{"compound": "Bi₈CdNi", "space_group": "C222, No. 21", "method": "DFT (PBEsol)", "average volume per atom [A^3/atom]": 28.5}
{"compound": "VWSe4", "system": "sheet, on the lattice of NbWSe4", "method": "DFT (PBEsol)", "calculated band gap [eV]": 0.00}
{"compound": "HfTiSbP", "space_group": "P3m1", "system": "P3m1 order with 25% unlike pairs", "method": "SevenNet-l3i5 (machine-learned potential)", "B0 [GPa]": 117}
{"compound": "TiCaO₂Se", "space_group": "P3m1, No. 156", "method": "r2SCAN meta-GGA", "remark": "doubtful: it includes the strain energy of another functional's geometry", "enthalpy of formation [eV/atom]": -2.71}
{"compound": "CuLiS", "space_group": "P6₃/mmc, No. 194", "system": "+3% biaxial strain in the (0001) plane", "method": "PET-OMat-S+D3(BJ) (machine-learned potential)", "remark": "doubtful: it relaxed to a cell whose proportions differ from the given one's by over 8%", "ΔE vs. the undeformed cell [meV per atom]": 17.00, "average in-plane normal stress (+ tensile, − compressive) [GPa]": 6.249}
{"compound": "RuMnP₂", "space_group": "P2₁/m, No. 11", "method": "AM05", "calculated band gap [eV]": 0.00}
{"compound": "ordered Sn₁.₅Si₁.₅P₄", "space_group": "P6̄, No. 174", "system": "at 0.5 GPa", "method": "DFT (PBEsol)", "average volume per atom [A^3/atom]": 24.4}
{"compound": "PtAl2", "space_group": "I4/mmm", "method": "DFT (PBEsol)", "enthalpy of formation [eV/atom]": -0.72, "experimental value": "PtAl2 (Fm-3m): formation enthalpy -252 kJ/mol, or -0.8706 eV/atom (quoted from the de Boer and Pretorius compilations)"}
{"compound": "WTaS₄", "space_group": "P6̄m2, No. 187", "method": "PBE+D3(BJ)", "unit cell dimension a [Å]": 3.227, "cell length c [Å]": 12.04, "theoretical density [g/cc]": 7.542, "average nearest-neighbour interatomic distance [Å]": 2.436, "distance from tantalum to the closest atom in its first coordination shell [Å]": 2.450, "longest center-to-vertex distance in the Ta coordination polyhedron [Å]": 2.450}
{"compound": "NbSiC2", "space_group": "P63mc", "method": "optB88-vdW", "density of electronic states g(E) within roughly 0.4 eV on either side of the Fermi level [states/eV per atom]": 0.379}
{"compound": "Ga5Al2P2As5", "space_group": "R3m", "system": "+1.5% uniaxial strain along [1-100]", "method": "DFT (PBE)", "ΔE vs. the undeformed cell [meV per atom]": 1.658, "σ (uniaxial, tension positive) [GPa]": 1.630}
{"compound": "Nb₂Ta₂CN₃", "space_group": "P3m1, No. 156", "method": "DFT (PBE)", "density of electronic states g(E) within roughly 0.2 eV on either side of the Fermi level [states/eV per atom]": 0.263}
{"compound": "CuCo", "space_group": "P6₃/mmc, No. 194", "method": "SevenNet-l3i5 (machine-learned potential)", "enthalpy of formation [eV/atom]": 0.13}
{"compound": "HfVN2", "space_group": "P-6m2", "method": "PET-OMAD-S (machine-learned potential)", "enthalpy of formation [eV/atom]": -1.49}
{"compound": "Ba2YGaTe5", "space_group": "Cmc21", "system": "-2.4% uniaxial strain along [001]", "method": "CHGNet 0.3.0+D3(BJ) (machine-learned potential)", "ΔE vs. the undeformed cell [meV per atom]": 0.558, "σ (uniaxial, tension positive) [GPa]": -0.201}
{"compound": "SrGa2", "space_group": "P6/mmm", "system": "on the lattice of CaGa2", "method": "DFT (PBEsol)", "average nearest-neighbour interatomic distance [Å]": 2.725, "Sr-site bond length averaged over the 12 nearest neighbours [Å]": 3.194}
{"compound": "Ag₇InO₄", "space_group": "R3̄m, No. 166", "method": "MACE-MPA-0 (machine-learned potential)", "remark": "doubtful: it relaxed to a cell whose proportions differ from the given one's by over 8%; without LO-TO splitting", "highest optical phonon frequency at Γ [cm^-1]": 491}
{"compound": "aluminum nitride (AlN)", "method": "DFT (PBE)", "average volume per atom [A^3/atom]": 10.6, "experimental value": "volume 10.43 Å³/atom (diffraction)"}
{"compound": "Sc₂SeTe₂", "system": "free-standing 2D crystal", "method": "r2SCAN meta-GGA", "electron affinity (EA) [eV]": 4.97}
{"compound": "TiCr₃N", "space_group": "R3̄m, No. 166", "method": "DFT (PBE)", "highest spin moment of any atom [μB]": 0.867}
{"compound": "In2Ga3AuSb6", "space_group": "P3m1", "method": "DFT-LDA", "average volume per atom [A^3/atom]": 29.4}
{"compound": "MoWN", "space_group": "I4₁md, No. 109", "system": "+2% uniaxial strain along [110]", "method": "PET-MAD-S 1.6 (machine-learned potential)", "average volume per atom [A^3/atom]": 12.1}
{"compound": "copper dialuminide (CuAl₂)", "space_group": "I4/mmm, No. 139", "method": "PET-OMat-S (machine-learned potential)", "remark": "without LO-TO splitting", "highest optical phonon frequency at Γ [cm^-1]": 269}
{"compound": "chalcopyrite copper aluminum diselenide", "method": "DFT (PBE)", "calculated band gap [eV]": 0.82, "experimental value": "band gap 2.67 eV (direct)"}